Calculated properties

We ran PBEsol on SiGeO4 (I41md, tetragonal) and found that its unit cell dimension a is 6.099 Å, its c is 5.568 Å, its D_calc is 5.283 g/cm³ and its mean distance to the closest neighbouring atom is 1.788 Å.
We ran PBE on Cd5S3Se2 (Cm, monoclinic) and found that its calculated electronic band gap is 0.7 eV.
We ran HSEsol on YSc3GaN5 (R3m, rhombohedral) (on the lattice of YSc3InN5) and found that its calculated minimum direct energy gap is 2.322 eV.
We ran PBE on BaCa2Sb2 (P-3m1) and found that its mean atomic volume is 40 Å³/atom.
When Cs4KF5 (C2/m) is calculated with SevenNet-l3i5 (machine-learned potential) (remark: without LO-TO splitting), the highest optical phonon frequency at Γ is 205 cm^-1.
When GeSn2N4 (Pm, monoclinic) is calculated with PBE (remark: doubtful: the gap is so narrow that the bands may be inverted), the hole effective mass (harmonic mean over directions) is 1.522 mₑ.
As measured, ZnTe (F-43m) has a volume of 28.22 Å³/atom (diffraction). When ZnTe is calculated with PBEsol, the mean atomic volume is 28 Å³/atom.
Measurements on RbI (Fm-3m) at ambient pressure find a volume of 49.47 Å³/atom (diffraction). We ran PBEsol on RbI (P63/mmc) (at 1 GPa, started as wurtzite) and found that its mean atomic volume is 55 Å³/atom.
When GeC (Cm, monoclinic) (+2.4% uniaxial strain along [010]) is calculated with PET-OMAD-S (machine-learned potential), the mean atomic volume is 12 Å³/atom.
When InScN2 (P-4m2, tetragonal) is calculated with PBEsol, the incompressibility is 141 GPa.
We ran vdW-DF on Pb3ZrSn2O9 (Pmm2) and found that its hole effective mass (harmonic mean over directions) is 1.820 mₑ.
We ran PET-OMat-S (machine-learned potential) on PtNiSi2 (Pmc21, orthorhombic) (-2.25% biaxial strain in the (001) plane) and found that its strain energy per atom is 10.51 meV/atom and its average in-plane normal stress (+ tensile, − compressive) is -5.575 GPa.
When BN (P63/mmc) is measured, the volume is 9.04 Å³/atom (diffraction). When h-BN is calculated with optB88-vdW, the mean atomic volume is 9 Å³/atom.
When NiCu3Al4 (P4/mmm, tetragonal) (-0.75% biaxial strain in the (110) plane) is calculated with PBEsol, the (110) out-of-plane strain is 0.549 %.
We ran PBEsol on GaSb (+3% uniaxial strain along [111], other dimensions held) and found that its strain energy per atom is 7.853 meV/atom and its σ (uniaxial, tension positive) is 2.898 GPa.
When Cs2InScH6 (Fm-3m, cubic) is calculated with PBEsol, the D_calc is 3.905 g/cm³, the mean distance to the closest neighbouring atom is 2.302 Å, the unit cell dimension a is 9.021 Å and the mean distance between the scandium site and the 6 closest atoms is 2.018 Å.